HfZr2TiO8 [C222]
functional: mBJ
remark: doubtful
hole effective mass (harmonic mean over directions): 3.528 m_e

rutile iridium(IV) oxide, biaxial ε_∥ = +0.75%, (001) plane
functional: DFT-PBEsol
density of states N(E) averaged over approximately E_F ± 0.2 eV: 0.488 states/eV per atom
elastic strain energy: 1.545 meV/atom
average in-plane stress (σ_xx + σ_yy)/2 (tensile > 0): 3.395 GPa

rhombohedral Cd1 Se1 Si1 Te2 [R3m], biaxial ε_∥ = -3.6%, (0001) plane
functional: DFT (LDA)
remark: doubtful: the k-mesh, or the interpolation on it, may be too coarse
density of states N(E) averaged over approximately E_F ± 0.2 eV: 0.374 states/eV per atom

trigonal C6 Si5 Zr1 [P3m1]
functional: hybrid DFT (HSE06)
calculated lowest direct band-gap energy E_dir: 1.314 eV

CsCl-type CoTi
functional: DFT-PBE
density of states N(E) averaged over approximately E_F ± 0.2 eV: 0.893 states/eV per atom
average band velocity magnitude at E_F: 3.462 10⁵ m/s
spin polarization near the Fermi level: 43.15 %
largest single-site spin moment (m_max): 0.942 μB

α-zirconium [P63/mmc], biaxial ε_∥ = -3%, (10-10) plane
functional: EAM (force field)
softest optical mode frequency at q = 0 (negative if unstable): 79.32 cm-1

monoclinic InTe (indium(II) telluride) [C2/m], biaxial ε_∥ = -3%, (001) plane
functional: HSE06@PBE
remark: doubtful: the step to a band edge, which was taken from another method's bands, may not hold here
calculated lowest direct band-gap energy E_dir: 0.753 eV
measured: unstrained InTe (tetragonal TlSe-type, I4/mcm): band gap 0.4 eV (77 K, scanning tunnelling spectroscopy)

MnZrO3 [R3c]
functional: rigid-ion Morse (force field)
remark: not the ground state
volume per atom: 12.4 Å³/atom

rhombohedral ordered GaAs0.4Sb0.6 [R3m], +3% [0001] uniaxial strain
functional: DFT-PBE
volume per atom: 28.0 Å³/atom

monoclinic Bi3 N8 V3 [Pm]
functional: rev-vdW-DF2
remark: doubtful: it includes the strain energy of another functional's geometry
ΔH_f: -0.12 eV atom⁻¹

tetragonal ZrO2 (zirconium(IV) oxide) [P42/nmc], (110) biaxial strain, ε_∥ = +1.5%, ε_⊥ = 0
functional: DFT-PBE
remark: without LO-TO splitting
highest phonon wavenumber at q = 0 (without LO–TO splitting): 602 cm-1
measured: unstrained ZrO2 (tetragonal, P42/nmc): highest zone-centre phonon 648 cm⁻¹ (powder, Raman spectroscopy)

rhombohedral Cd2 Pb2 Se5 Sn1 [R3m]
functional: HSEsol
calculated lowest direct band-gap energy E_dir: 0.706 eV